Calculated properties

* ordered MgTe<sub>0.25</sub>Se<sub>0.75</sub> [R-3m]: r²SCANh volume 21.8 Å³/atom
* rhombohedral manganese bismuth selenide: r²SCAN+rVV10 volume 26.4 Å³/atom
* HgIn<sub>4</sub>Te<sub>3</sub> (mercury indium telluride) [P-3m1]: r²SCAN+rVV10 volume 34.4 Å³/atom
* CoMo<sub>3</sub>Sb<sub>4</sub>O<sub>4</sub>F<sub>36</sub> [P1]: r²SCAN+U+rVV10 volume 13.9 Å³/atom
* HfTa<sub>2</sub>C (hafnium tantalum carbide) [Cmmm]: r²SCAN+rVV10 volume 15.9 Å³/atom
* MgCd8Zn7Te12Se4 [P1]: HSEsol volume 29.5 Å³/atom
* BaAu<sub>2</sub>GeSe<sub>4</sub> [I222]: HSE volume 28.8 Å³/atom
* Y<sub>8</sub>Ti<sub>4</sub>Sn<sub>3</sub>SiO<sub>28</sub> [P2/m]: r²SCANh volume 11.8 Å³/atom
* ordered Zr<sub>0.5</sub>Ti<sub>0.5</sub>Te<sub>2</sub> [P2/m]: rev-vdW-DF2 volume 28.2 Å³/atom
* CuPN2 [I-42d]: rev-vdW-DF2 volume 9.7 Å³/atom
* cubic erbium pyrogermanate: HSE volume 10.8 Å³/atom [expt.: Er2Ge2O7 (P41212): volume 12.88 Å³/atom (diffraction)]
* LaScSb (lanthanum scandium antimonide) [I4/mmm]: r²SCAN+rVV10 volume 28.6 Å³/atom
* Tl<sub>2</sub>CdBr<sub>2</sub>Cl<sub>2</sub> [I4/mmm]: r²SCAN+rVV10 volume 30.9 Å³/atom
* intermetallic LaAu<sub>4</sub> [I4/mmm]: r²SCAN volume 21.7 Å³/atom
* intermetallic TaPd<sub>6</sub>Cu<sub>5</sub> [Pmmm]: r²SCAN volume 13.6 Å³/atom
* MgWF6 [R-3]: r²SCAN+U volume 13.4 Å³/atom
* CaLaFeCrO<sub>6</sub> [Pc]: r²SCAN volume 11.3 Å³/atom
* Cu<sub>2</sub>BeSiTe<sub>4</sub> [I-4]: r²SCAN volume 25.0 Å³/atom
* Ba<sub>24</sub>Sr<sub>7</sub>PrO<sub>32</sub> (barium strontium praseodymium oxide) [R3m]: r²SCAN volume 20.4 Å³/atom
* trivanadium tetrasulfide [C2/m]: r²SCAN volume 16.6 Å³/atom [expt.: volume 15.62 Å³/atom (diffraction)]
* ordered MgTe<sub>0.75</sub>S<sub>0.25</sub> [Pmm2]: HSE06+D3 volume 29.1 Å³/atom
* Ga<sub>4</sub>GeSi<sub>3</sub>O<sub>14</sub> [P1], non-spin-polarized: r²SCAN volume 11.3 Å³/atom
* CsYMo<sub>2</sub>O<sub>8</sub> (cesium yttrium molybdenum oxide) [P2/c]: r²SCAN volume 16.2 Å³/atom
* Ge<sub>2</sub>Te<sub>3</sub> [R-3m]: r²SCAN+rVV10 volume 27.6 Å³/atom
* Ag<sub>7</sub>ZnAu<sub>8</sub>F<sub>32</sub> (silver zinc gold fluoride) [I422]: PBE0 volume 15.2 Å³/atom
* Be<sub>2</sub>SnSiP<sub>4</sub> [I-4]: HSE volume 18.1 Å³/atom
* SrPb<sub>31</sub>Se<sub>32</sub> (strontium lead selenide) [Pm-3m], non-spin-polarized: r²SCAN+rVV10 volume 29.0 Å³/atom
* InSb<sub>3</sub>O<sub>6</sub> [R-3]: r²SCAN+rVV10 volume 16.2 Å³/atom
* potassium cuprate(III) [Cmcm]: HSE volume 17.6 Å³/atom [expt.: volume 17.39 Å³/atom (diffraction)]
* intermetallic Sc<sub>2</sub>Rh<sub>3</sub>Zn [P-3m1]: r²SCAN volume 15.3 Å³/atom
* Mn<sub>7</sub>GeN<sub>2</sub> [P4/mmm]: r²SCAN+rVV10 volume 12.5 Å³/atom
* Sc4NaS5 [Immm]: r²SCAN volume 18.3 Å³/atom